At the PBE0@PBE level, a Se atom occupying a S lattice site (Se_S) (site 1 of 2) in dipotassium disulfide (P6̄2m) (site fraction 1/18) shows a calculated largest energy gap near the Fermi level of 3.274 eV and a calculated E_LUMO − E_HOMO of 3.274 eV.

According to DFT (PBEsol), MgCd₃HgO₅ (Cm) has a heat of formation of -1.21 eV per atom.

At the MS1 level, the (101̄0) facet of SrPd₂In (P6₃/mmc) (4.0 Å slab) (remark: doubtful) shows an E_vac − E_F of 2.81 eV.

At the hybrid DFT (HSE06) level, the (100) facet of Hf₄RuRh₃ (I4/mmm) (9.0 Å slab) shows an E_vac − E_F of 4.23 eV.

At the DFT (r2SCAN) level, YMn₂Ge₂ (I4/mmm) (remark: doubtful) shows a heat of formation of -0.59 eV per atom.

At the DFT (r2SCAN) level, a neutral B vacancy (site 1 of 4) in AlB2N3 (Pm) (48-atom cell) shows an average nearest-neighbor outward relaxation at the defect site of 0.185 Å and a maximum atomic displacement in the host lattice of 0.272 Å.

Experiment gives bulk MoTe2 (P63/mmc) a smallest direct gap of 1.06 eV (spectroscopic ellipsometry). According to MS1, a sheet of MoTe2 (P63mc) (2 layers) has a calculated direct gap E_g,dir of 1.112 eV.

At the hybrid DFT (HSE06) level, neutral Zn on the Cd site (Zn_Cd) in CdHgZn₂S₄ (Pm) (32-atom cell, chemical potentials of the pure elements) shows an E_form of -0.45 eV.

At the DFT (PBEsol) level, a neutral missing Te atom (Va_Te) (site 7 of 10) in HfVPd₃Te₁₀ (P1) (30-atom cell, chemical potentials of the pure elements) shows an E_form of 1.64 eV.

According to DFT (PBEsol), a neutral Al vacancy (site 2 of 2) in Ga4Al2NP5 (P3m1) (36-atom cell) (remark: doubtful: the moment doesn't fit the electron count, so bands are partly filled on this k-mesh) has a calculated E_LUMO − E_HOMO of 0.000 eV.

According to DFT (r2SCAN), Mg4HfZr3Cu3AgIn4 (R3m) has a heat of formation of -0.12 eV per atom.

At the DFT (PBEsol) level, a neutral missing Ge atom (v_Ge) (site 5 of 10) in SnGe₁₀Si (Cm) (36-atom cell, chemical potentials of the pure elements) (remark: doubtful: a label or description may not fit the structure that was computed) shows an E_form of 1.14 eV.